DFT results

Q: What does PBEsol give for AlInLi₂S₃Se (space group P1, No. 1)?
A: The total (electronic + ionic) dielectric constant is 7.8.

Task: estimate the PBEsol result for Mg2CdZn2Se5 (space group R3m) (+1.5% biaxial strain in the (0001) plane, other dimensions held) (remark: doubtful).
Answer: total (electronic + ionic) dielectric constant 9.8

Task: estimate the PBEsol result for Y2Cl3I3 (space group P-6).
Answer: total (electronic + ionic) dielectric constant 11.3

Q: What does r2SCAN give for AgAlO₄Zn₂ (space group I4̄2m, No. 121) (remark: doubtful)?
A: The total (electronic + ionic) dielectric constant is 8.9.

Q: What does r2SCAN give for KO₂Y (space group P6₃/mmc, No. 194)?
A: The total (electronic + ionic) dielectric constant is 12.8.

Task: estimate the r2SCAN+D3(BJ)-ATM result for Ca₃CdO₄ (space group Pmmm, No. 47) ((001)-plane biaxial strain: -1%).
Answer: total (electronic + ionic) dielectric constant 13.9

In experiments on unstrained CaO (NaCl type, Fm-3m), the static permittivity is 12.
Task: estimate the LDA result for CaO (space group P6₃/mmc, No. 194) ((0001)-plane biaxial strain: +1.5%).
Answer: total (electronic + ionic) dielectric constant 13.8

When unstrained LaNbO4 (C2/c) is measured, the static permittivity is 19.3 (ceramic, microwave frequency).
Q: What does r2SCAN give for fergusonite LaNbO4 (space group C2/c) (+2% biaxial strain in the (010) plane, other dimensions held)?
A: The total (electronic + ionic) dielectric constant is 21.6.

Task: estimate the r2SCAN+D3(BJ)-ATM result for GeO₄Sr₂ (space group Fddd, No. 70).
Answer: total (electronic + ionic) dielectric constant 8.3

Experimentally, ClNa (Fm-3m) has a static permittivity of 6.12 (298 K, DC).
Task: estimate the PBEsol result for ClNa (space group P6₃/mmc, No. 194).
Answer: total (electronic + ionic) dielectric constant 4.4

Q: What does r2SCAN give for AlAsPSc (space group R3m, No. 160) (+1% (112̄0) biaxial strain, out-of-plane dimension fixed)?
A: The total (electronic + ionic) dielectric constant is 11.5.

Task: estimate the PBEsol result for CoLaO₆Po (space group P312, No. 149) ((0001)-plane biaxial strain: +4.5%) (remark: doubtful).
Answer: total (electronic + ionic) dielectric constant 23.6

Q: What does PBEsol give for Sn3GeO8 (space group P-4m2)?
A: The total (electronic + ionic) dielectric constant is 15.8.

Q: What does r2SCAN give for GaInO₇Zn₄ (space group P6₃/mmc, No. 194) (uniaxially strained by +1% along [11̄00])?
A: The total (electronic + ionic) dielectric constant is 10.3.

Q: What does PBEsol give for Br₆InNa₂Sc (space group R3, No. 146)?
A: The total (electronic + ionic) dielectric constant is 11.1.

Q: What does PBEsol give for GaMg₂N₄P (space group Pmn2₁, No. 31) ((001)-plane biaxial strain: +1.6%)?
A: The total (electronic + ionic) dielectric constant is 9.7.

Measurements on LuNbO4 (C2/c) find a static permittivity of 17.4 (ceramic, microwave frequency (GHz)).
Task: estimate the PBEsol result for LuNbO₄ (space group C2/m, No. 12).
Answer: total (electronic + ionic) dielectric constant 38.5

In the lab, unstrained Mg2SiO4 (forsterite, Pnma) shows a static permittivity of 6.2 (298 K).
Q: What does r2SCAN give for Mg2SiO4 (space group P-3m1) (+1% biaxial strain in the (0001) plane)?
A: The total (electronic + ionic) dielectric constant is 8.0.

Q: What does PBEsol give for K₂Pt₃Te₄ (space group Fmmm, No. 69) (remark: doubtful)?
A: The total (electronic + ionic) dielectric constant is 17.2.

Task: estimate the r2SCAN result for MgSe (space group R3m, No. 160) (uniaxially strained by +3% along [11̄00]).
Answer: total (electronic + ionic) dielectric constant 6.8

Task: estimate the r2SCAN result for β-O₇Si₂Y₂ (space group C2/m, No. 12) ((100)-plane biaxial strain: +0.75%).
Answer: total (electronic + ionic) dielectric constant 8.7

Experiment gives unstrained O6V2Zn (C2/m) a static permittivity of 14.6 (polycrystal, microwave dielectric measurement).
Q: What does r2SCAN give for O₆V₂Zn (space group Amm2, No. 38) ((001)-plane biaxial strain: +2%)?
A: The total (electronic + ionic) dielectric constant is 16.1.

Task: estimate the N12 result for InKO₂ (space group P6₃/mmc, No. 194) ((112̄0)-plane biaxial strain: -1%).
Answer: total (electronic + ionic) dielectric constant 9.9

Task: estimate the PBEsol result for LiGaI4 (space group I-4) (remark: doubtful: it relaxed to a cell whose proportions differ from the given one's by over 8%).
Answer: total (electronic + ionic) dielectric constant 5.6